Computed values

W2MoS5Te [Cm] by PBE+D3(BJ) => calculated energy band gap 0.8 eV
gallium monosulfide (GaS) [P-6m2, #187], two-dimensional crystal, 1-layer slab by r²SCAN+rVV10 => calculated energy band gap 2.8 eV; vs measured: GaS (beta-GaS, hexagonal layered, P63/mmc): band gap 2.44 eV (few layers, 10.3 nm, spectroscopic imaging ellipsometry)